Simulation summary

Crystal  Symmetry  System  experimental value  Theory  Volume [Å³/atom]
rhombohedral CdS  R3m  -  CdS (F-43m): volume = 24.81 Å³/atom (diffraction)  MACE-MPA-0 (machine-learned potential)  26
orthorhombic CdHg<sub>3</sub>STe<sub>3</sub>  Amm2  +1.6% biaxial strain in the (001) plane  -  GAM  37